Computed values

HSE06 gives monoclinic PNb2VO10 (space group Pm, no. 6) a calculated direct band gap of 2.378 eV.
PBE predicts that rhombohedral Ti4VCN4 (space group R3m, no. 160) ([0001] axis strained uniaxially by +0.5%) has a length of lattice vector a of 2.992 Å, a lattice constant c of 36.85 Å, a theoretical density of 5.412 g cm⁻³, an average nearest-neighbor distance of 2.107 Å, a shortest bond length from C to its first coordination sphere of 2.072 Å and a distance from carbon to the furthest atom in its first coordination sphere of 2.121 Å.
MACE-MPA-0 (machine-learned potential) gives Cd4Zn2S3Se3 (space group P-3m1) an E_form of -0.45 eV atom⁻¹.
PBE predicts that Tl (space group Im-3m) has a cell volume per atom of 31.4 Å³ per atom. In experiments on Tl (Im-3m), the volume is 29.25 Å³/atom (diffraction).